Calculated properties

Sc₅In₂N₇ (space group R-3m), +2.25% (0001) biaxial strain
functional: PET-OMat-S (machine-learned potential)
volume: 12.4 Å³/atom

Ga₂B₂N₃As (space group Pmm2), P = 4 GPa
functional: GLLB-SC
mean electron mass: 0.57 m_e

beta-LiPb (space group Pm-3m)
functional: r2SCAN
density of states within about 0.2 eV of the Fermi level: 0.327 states/eV per atom
mean Fermi velocity: 14.81 10⁵ m/s

ordered FeGe₀.₂₅Si₀.₇₅ (space group R3)
functional: MACE-MPA-0 (machine-learned potential)
energy of formation: -0.39 eV/atom

cubic cadmium monosulfide (space group F-43m), -1% uniaxial strain parallel to [001]
functional: PBE+D3
energy relative to the unstrained cell: 0.197 meV/atom
uniaxial stress, positive in tension: -0.243 GPa

Ti₂Mo₃Ni (space group P3m1), P = 5 GPa
functional: EAM (force field)
volume: 15.7 Å³/atom

metallic silver
functional: PBEsol
bulk modulus: 120 GPa
experiment: bulk modulus 103.6 GPa

NbW₂Ge₃Si₃ (space group I4mm), +2% (100) biaxial strain
functional: PBEsol
volume: 14.8 Å³/atom

Cs₂AgYCl₆ (space group Fm-3m), +1.5% uniaxial strain parallel to [001]
functional: HSE06@PBE
calculated band gap: 5.38 eV

PbSnSTe (space group Pmm2), +3% biaxial strain in the (001) plane, other dimensions held
functional: PBE
remark: doubtful: the gap is so narrow that the bands may be inverted
mean electron mass: 0.14 m_e

CuPt-ordered InGaP2 (space group R3m)
functional: GW (G₀W₀@PBE)
calculated band gap: 1.46 eV
experiment: band gap 1.8 eV (CuPt-ordered, 298 K, approximate, spontaneously ordered sample)

CsCl-type TiRu
functional: PBE
remark: doubtful: it includes the strain energy of another functional's geometry
energy of formation: -0.74 eV/atom
experiment: formation enthalpy -154 kJ/mol (calorimetry)

CoBi₂Te₄, free-standing 2D crystal
functional: vdW-DF
net moment: 0.14 μB/atom

SnPtSe₄, free-standing 2D crystal, in-plane ε_xx = ε_yy = +1%
functional: PBEsol
energy relative to the unstrained cell: 2.104 meV/atom
mean in-plane stress, positive in tension: 0.842 N/m

Y₂ZrO₅ (space group C2/c)
functional: MACE-MPA-0+D3(BJ) (machine-learned potential)
remark: without LO-TO splitting
top optical phonon: 666 cm-1

ScZr2C3 (space group I4/mmm), +1.5% biaxial strain in the (110) plane
functional: LDA
strain normal to the (110) plane: -0.661 %

titanium orthosilicate (space group F-43m), in the unit cell of GeSiO₄
functional: MACE-MPA-0 (machine-learned potential)
bulk modulus: 149 GPa

ZrTi2FeNi2 (space group P21/m), +1% biaxial strain in the (001) plane
functional: LDA
density of states within about 0.4 eV of the Fermi level: 0.790 states/eV per atom

La₂YLuO₆ (space group P3m1), -2% (0001) biaxial strain
functional: PBEsol
remark: doubtful
hole mass (harmonic mean over directions): 1.504 m_e

gallium monosulfide (space group R3m), +2.4% uniaxial strain parallel to [0001]
functional: PET-OMAD-S+D3(BJ) (machine-learned potential)
volume: 20.6 Å³/atom
experiment: unstrained GaS (P63/mmc): volume 21.57 Å³/atom (diffraction)

ordered Sn₀.₂₅Ge₀.₇₅S (space group Pm), +1% uniaxial strain parallel to [100]
functional: PBEsol
lattice constant a: 3.942 Å
lattice constant b: 7.663 Å
lattice constant c: 5.509 Å
density: 4.641 g/cm³
mean distance to the nearest neighbour: 2.552 Å
shortest distance from Ge to its first shell of neighbours: 2.503 Å

Pb₂TiSnO₆ (space group P4/mmm)
functional: SevenNet-0 (machine-learned potential)
remark: without LO-TO splitting
top optical phonon: 715 cm-1

WPBr (space group P-6m2), in the unit cell of WPCl
functional: PBE+D3(BJ)
mean distance to the nearest neighbour: 2.549 Å
mean distance from the Br site to its 3 nearest neighbours: 2.634 Å

Ge₃Pb₃C₂ (space group R3m)
functional: PBE
volume: 22.2 Å³/atom

HfVSe₄ (space group Cmmm), [100] axis strained by +3%, remaining dimensions unchanged
functional: PET-OMat-S (machine-learned potential)
energy relative to the unstrained cell: 10.04 meV/atom
uniaxial stress, positive in tension: 4.221 GPa

B₂Te₃ (space group R-3c)
functional: LDA
remark: doubtful: the gap is so narrow that the bands may be crossed or inverted
calculated smallest direct gap: 0.109 eV

ZrGeSi₂O₈ (space group C2)
functional: r2SCAN
volume: 16.3 Å³/atom

ordered Hf₀.₈Zr₀.₂N (space group R-3m), P = 9 GPa
functional: LAK
density of states within about 0.2 eV of the Fermi level: 0.282 states/eV per atom

Li₂FeNi₃O₈ (space group R-3m), +3% uniaxial strain parallel to [0001]
functional: PBEsol
remark: doubtful
volume: 9.2 Å³/atom

Ti₄CN₂ (space group I4/mmm)
functional: vdW-DF-cx
calculated band gap: 0.00 eV

LuTbCr₄ (space group F-43m)
functional: SevenNet-0 (machine-learned potential)
remark: without LO-TO splitting
top optical phonon: 181 cm-1

Tl₂TiF₆ (space group P-3m1)
functional: HSE06
calculated band gap: 4.94 eV